* Sr₂TiRuO₆ (strontium titanium ruthenium oxide) in P4/mmm, tetragonal, (100) biaxial strain, ε∥ = +2.4%, ε⊥ = 0: r²SCAN average nearest-neighbor distance ⟨dNN⟩ 2.142 Å, shortest Ru–X distance (X in the first shell) 1.961 Å, maximum distance from Ru to its first-shell neighbors 2.042 Å
* NiPdGeSi in Pm, monoclinic, in the unit cell of PtPdGeSi: LDA average nearest-neighbor distance ⟨dNN⟩ 2.393 Å, ⟨dNN⟩ (Ni site, 10-fold coordination) 2.629 Å
* HfSSe in P3m1, trigonal: HSE computed electronic band gap 1.39 eV
* FeB-type MnB in Pnma, orthorhombic, -1% strain applied along the [100] axis: GGA-PBE near-Fermi-level density of states (DOS, window half-width ≈ 0.2 eV) 0.496 states/eV per atom, degree of spin polarisation around EF 26.79 %, maximum atom-resolved spin moment 1.921 Bohr magnetons, strain energy 0.921 meV per atom, uniaxial stress (tension positive) -3.369 GPa
* Sr2RuNbO6 in P4/mmm, at 4.5 GPa: vdW-DF-C09 (remark: doubtful) near-Fermi-level density of states (DOS, window half-width ≈ 0.2 eV) 0.282 states/eV per atom, degree of spin polarisation around EF -1.32 %, maximum atom-resolved spin moment 0.520 Bohr magnetons
* FeNi₂O₃ (iron nickel oxide) in P3̄m1, trigonal, (101̄0) biaxial strain, ε∥ = +1.6%, ε⊥ = 0: GGA-PBE (remark: not the ground state) near-Fermi-level density of states (DOS, window half-width ≈ 0.2 eV) 0.748 states/eV per atom, degree of spin polarisation around EF -67.33 %, maximum atom-resolved spin moment 3.681 Bohr magnetons
* NiCu2Al3 in P-3m1: WC near-Fermi-level density of states (DOS, window half-width ≈ 0.2 eV) 0.218 states/eV per atom
* Li2CuMn3O8 in R-3m: PBE+U net magnetization 0.72 μB per atom
* ordered CoGe₀.₅Si₀.₅ in Pmn2₁, orthorhombic: PW91 net magnetization 0.19 μB per atom
* BiVS₄ (bismuth vanadium sulfide) in P6̄m2, hexagonal, NM calculation: LDA (remark: doubtful: it includes the strain energy of another functional's geometry) ΔE with respect to the FM-initialized state -57.49 meV per V atom
* KCl (potassium chloride): GGA-PBE volume per atom 32.5 A^3/atom [lab value: volume = 30.94 Å³/atom (diffraction)]
* Si₂N₂O in Cmc2₁, orthorhombic, -2.4% strain applied along the [100] axis: LDA (remark: doubtful) harmonic mean of the directional hole effective masses 3.140 m_0
* 2H-GaAs: LDA (remark: without LO-TO splitting) ω_max(Γ) 274 1/cm [lab value: GaAs (P63mc): highest zone-centre phonon = 267 cm⁻¹ (nanostructure, Raman scattering at room temperature)]
* SrAgFeO₃ (strontium silver iron oxide) in P2/m, monoclinic: GGA-PBEsol near-Fermi-level density of states (DOS, window half-width ≈ 0.4 eV) 0.267 states/eV per atom, degree of spin polarisation around EF -93.98 %, maximum atom-resolved spin moment 2.591 Bohr magnetons
* Fe4STe3 in I4mm, at 6 GPa: LDA near-Fermi-level density of states (DOS, window half-width ≈ 0.2 eV) 0.912 states/eV per atom, degree of spin polarisation around EF -20.75 %, maximum atom-resolved spin moment 1.690 Bohr magnetons
* PtNi₂ intermetallic in P3̄m1, trigonal: EAM (force field) (remark: without LO-TO splitting) ω_max(Γ) 281 1/cm